Simulation summary

Q: What does DFT-PBE give for Ti2SiGe3 [C222_1, #20]?
A: The near-Fermi-level density of states (DOS, window half-width ≈ 0.4 eV) is 0.373 states/eV per atom and the energy difference ΔE with respect to the C2 ordered configuration is -6.046 meV/atom.

Task: estimate the DFT-PBEsol result for In2GaAlAs4 [Pmm2, #25].
Answer: computed VBM–CBM gap 0.3 eV

Task: estimate the DFT-PBE result for Ca2Cd6SiGe [P4mm, #99] (-1.6% axial strain in the [001] direction) (remark: doubtful).
Answer: near-Fermi-level density of states (DOS, window half-width ≈ 0.2 eV) 0.333 states/eV per atom

Task: estimate the PET-OMat-S (machine-learned potential) result for LiGaSTe [Pm, #6] (remark: doubtful: the cell's symmetry or starting geometry may have kept it from a lower structure).
Answer: lowest q = 0 optical phonon frequency ν_opt (minus sign if imaginary) 28.60 cm⁻¹

Q: What does DFT-PBEsol give for wurtzite aluminum monophosphide [P6_3mc, #186]?
A: The heat of formation is -0.6 eV/atom.
In the lab, AlP (F-43m) shows a formation enthalpy of -160 kJ/mol.

Task: estimate the HSEsol result for a two-dimensional structure of germanium(II) selenide (+1.5% in-plane biaxial strain).
Answer: computed VBM–CBM gap 1.4 eV

Task: estimate the DFT-PBEsol result for BaMn2Sb2 [I4/mmm, #139] (remark: not the ground state).
Answer: unit-cell parameter a 4.442 Å, unit-cell parameter c 12.53 Å, mass density 6.594 g cm⁻³, average nearest-neighbor distance 2.830 Å, distance from manganese to the closest atom in its first coordination shell 2.646 Å and longest center-to-vertex distance in the Mn coordination polyhedron 2.646 Å
Experiment gives BaMn2Sb2 (I4/mmm) a = 4.397, c = 14.33 Å (tetragonal ThCr2Si2-type, single crystal, 300 K, single-crystal XRD).

Task: estimate the DFT-PBEsol result for MgO [P42/mnm] (on the lattice of ZnO) (remark: without LO-TO splitting).
Answer: highest Γ-point phonon frequency 613 cm⁻¹
In experiments on unstrained MgO (rocksalt, Fm-3m), the highest zone-centre phonon is 401 cm⁻¹ (powder, IR absorption).

Task: estimate the DFT-PBEsol result for Ni [I4/mmm].
Answer: total DOS at the Fermi energy 1.291 states/eV per atom, mean Fermi speed 3.458 10⁵ m/s, spin polarization near EF -72.75 %, maximum site-projected spin moment 0.592 μ_B and structural energy difference ΔE relative to the fcc phase 84.24 meV/atom
When Ni (fcc, Fm-3m) is measured, the ordered moment is 0.6 μB (for Ni, 0 K, neutron diffraction).

Task: estimate the DFT-PBEsol result for Sr2PH [P3m1, #156].
Answer: cell volume per atom 29 Å³ per atom

Q: What does MACE-MPA-0 (machine-learned potential) give for lead zirconate titanate 50/50 [Amm2, #38] (remark: doubtful: it relaxed to a cell whose proportions differ from the given one's by over 8%)?
A: The bulk elastic modulus is 65 GPa.
Experimentally, PbZr0.5Ti0.5O3 (alloy) has a bulk modulus of 76 GPa (ceramic, sample possibly porous).

Q: What does MACE-MPA-0 (machine-learned potential) give for Y3AlO6 [R3, #146] (remark: without LO-TO splitting)?
A: The highest Γ-point phonon frequency is 613 cm⁻¹.

Q: What does DFT-PBEsol give for scandium(III) nitride [P6_3mc, #186] (lattice parameters set to InN values)?
A: The average nearest-neighbor distance is 2.147 Å and the average Sc-site bond length (4 nearest neighbors) is 2.160 Å.

Task: estimate the DFT-PBE result for RuFe [Pm-3m, #221].
Answer: heat of formation 0.2 eV/atom

Task: estimate the MACE-MPA-0 (machine-learned potential) result for ScSbSeTe2 [Imm2, #44].
Answer: cell volume per atom 29 Å³ per atom

Task: estimate the DFT-PBEsol result for TiSiC2 [R3m, #160].
Answer: mass density 3.568 g cm⁻³, average nearest-neighbor distance 1.930 Å, unit-cell parameter a 3.173 Å, unit-cell parameter c 16.00 Å and average Ti-site bond length (4 nearest neighbors) 2.012 Å

Q: What does DFT-PBEsol give for TeSe5 [C2, #5] ((010) plane strained biaxially by +1%)?
A: The computed smallest valence-to-conduction band gap at the same k-point is 0.245 eV.

Task: estimate the DFT-PBEsol result for CoIr2NiAl4 [I4mm, #107].
Answer: mass density 10.03 g cm⁻³, average nearest-neighbor distance 2.528 Å, unit-cell parameter a 4.039 Å, unit-cell parameter c 12.38 Å and average Ir-site bond length (12 nearest neighbors) 2.648 Å

Task: estimate the PET-OMAD-S (machine-learned potential) result for Ga4BAs5 [R3m].
Answer: c44 37.84 GPa

Q: What does EAM (force field) give for Co [Fm-3m] (-1.5% uniaxial strain along [110])?
A: The cell volume per atom is 11 Å³ per atom.
Experimentally, unstrained Co (Fm-3m) has a volume of 11.13 Å³/atom (diffraction).

Q: What does GW (G₀W₀@PBE) give for CsCl-type caesium bromide [Pm-3m, #221] ((110) plane strained biaxially by -1.2%)?
A: The computed VBM–CBM gap is 6.9 eV.
In experiments on unstrained CsBr (Pm-3m), the band gap is 7.3 eV.

Task: estimate the AM05 result for cobalt disilicide [Cmce, #64].
Answer: cell volume per atom 12 Å³ per atom
As measured, CoSi2 (Fm-3m) has a volume of 12.87 Å³/atom (diffraction).

Task: estimate the DFT-PBEsol result for Hf3TiO8 [Immm, #71] ((001) plane strained biaxially by +2.25%) (remark: doubtful).
Answer: strain energy Es 20.81 meV/atom

Task: estimate the DFT-PBEsol result for a two-dimensional structure of scandium sesquitelluride.
Answer: E_vac − E_CBM 4.8 eV

Q: What does DFT-PBE give for TaPtSi4 [Amm2, #38]?
A: The near-Fermi-level density of states (DOS, window half-width ≈ 0.2 eV) is 0.446 states/eV per atom.

Task: estimate the DFT-r2SCAN result for RuNiGa2 [P4/mmm, #123] (applied [100]–[001] shear of +1.5%) (remark: doubtful: it includes the strain energy of another functional's geometry).
Answer: strain energy Es 1.015 meV/atom

Task: estimate the RPBE result for Pb5C4Ge [P3m1, #156].
Answer: near-Fermi-level density of states (DOS, window half-width ≈ 0.2 eV) 0.249 states/eV per atom

Task: estimate the DFT-PBEsol result for wolframite-type scandium orthotantalate ((100) plane strained biaxially by +1.6%).
Answer: unit-cell parameter a 4.711 Å, b-axis lattice constant 5.762 Å, unit-cell parameter c 5.179 Å, mass density 6.851 g cm⁻³, average nearest-neighbor distance 1.961 Å and distance from oxygen to the closest atom in its first coordination shell 1.901 Å

Q: What does DFT-PBE give for K2BiNbO6 [Fm-3m, #225] (lattice parameters set to K2TaNbO6 values)?
A: The computed VBM–CBM gap is 0.6 eV.

Task: estimate the DFT-PBE result for Fe2Pt3Ni3 [C2/m, #12] ((001) plane strained biaxially by -1%).
Answer: magnetization M 1.1 μ_B/atom

Q: What does DFT-PBEsol give for GaBSb2 [P3m1, #156]?
A: The cell volume per atom is 23 Å³ per atom.

Q: What does r2SCAN+D3(BJ) give for AuInO2 [P4/mmm, #123]?
A: The near-Fermi-level density of states (DOS, window half-width ≈ 0.2 eV) is 0.355 states/eV per atom and the mean Fermi speed is 2.621 10⁵ m/s.